manganese(II) hydride [I4/mmm], under 10 GPa pressure; MS-B86bl (remark: not the ground state); theoretical band gap: 0.0 eV
Co<sub>2</sub>IrNi<sub>3</sub>Ga<sub>2</sub> [P-4m2], +1.5% biaxial strain parallel to (001), zero out-of-plane strain; CHGNet 0.3.0 (machine-learned potential) (remark: doubtful: it relaxed to a cell whose proportions differ from the given one's by over 8%); strain energy E<sub>s</sub>: 6.247 meV per atom; average in-plane normal stress (+ tensile, − compressive): 5.584 GPa
Nb<sub>3</sub>Ru<sub>4</sub>Ni [I4/mmm]; MS1; net spin moment: 0.1 μ_B/atom
InAlPSb [P3m1]; AM05; stiffness matrix element C33: 117.6 GPa; stiffness matrix element C44: 22.69 GPa; Hill-averaged Poisson ratio: 0.288; empirical-model Hv: 4.097 GPa; polycrystalline P-wave velocity: 4.520 km/s; S-wave velocity of the polycrystalline material: 2.468 km/s
Ga<sub>2</sub>B<sub>2</sub>N<sub>3</sub>Sb [P3m1], in the unit cell of Ga<sub>2</sub>B<sub>2</sub>N<sub>3</sub>As; r2SCAN+rVV10; nearest-neighbor distance averaged over all atoms: 1.887 Å; mean Sb-site bond distance (CN = 3): 2.148 Å
CrMg<sub>6</sub> [Fm-3m]; AM05 (remark: not the ground state; doubtful: it includes the strain energy of another functional's geometry); formation energy from the elements: 0.3 eV per atom
RuCuAl4 [P4/mmm]; PBEsol; D(E) averaged from about 0.2 eV below to about 0.2 eV above E<sub>F</sub>: 0.460 states/eV per atom
Cs2Cu2Cd2Se3S [Cm]; SevenNet-l3i5 (machine-learned potential); volume: 31 Å^3/atom
BeZnSiGeAs4 [P1]; SevenNet-0+D3(BJ) (machine-learned potential); formation energy from the elements: -0.2 eV per atom
C<sub>12</sub>H<sub>12</sub>N<sub>2</sub>S<sub>2</sub> [P-1], at p = 3 GPa; rVV10; m<sub>e</sub>*: 1.15 m₀
Co<sub>4</sub>RhNi [P-6m2]; r2SCAN+rVV10; polycrystalline P-wave velocity: 6.247 km/s; S-wave velocity of the polycrystalline material: 3.308 km/s; Debye characteristic temperature from elastic data: 491.4 K
TiVSn<sub>2</sub>S<sub>8</sub> [P2/m], (001) biaxial strain, ε = +2%; MS-PBEl; net spin moment: 0.1 μ_B/atom
MnCuZn6 [P4/mmm], +3% biaxial strain in the (001) plane; PBEsol; net spin moment: 0.4 μ_B/atom
PX-phase PbTiO<sub>3</sub>, -2.4% uniaxial deformation along [001]; r2SCAN; lattice parameter a: 12.61 Å; lattice parameter c: 3.699 Å; ρ<sub>calc</sub>: 6.843 g/cm³; nearest-neighbor distance averaged over all atoms: 1.915 Å; smallest first-neighbour distance of lead: 2.243 Å; longest center-to-vertex distance in the Pb coordination polyhedron: 2.580 Å [observed: unstrained PbTiO3 (I4/m): a = 12.385, c = 3.82 Å (293 K, synchrotron powder diffraction); unstrained PbTiO3 (macedonite, tetragonal perovskite, P4mm): density = 7.82 g/cm³]
RbCdCl<sub>3</sub> [Pm-3m], in the unit cell of RbMnCl<sub>3</sub>; PBEsol; polycrystalline P-wave velocity: 4.738 km/s; S-wave velocity of the polycrystalline material: 2.245 km/s; Debye characteristic temperature from elastic data: 259.6 K
Sc<sub>2</sub>ZrPd [P4/mmm], (001) biaxial strain, ε = +0.5%; LDA (remark: doubtful: the average over energy may be far from the value at the Fermi level itself, and can even change the other way); D(E) averaged from about 0.2 eV below to about 0.2 eV above E<sub>F</sub>: 1.150 states/eV per atom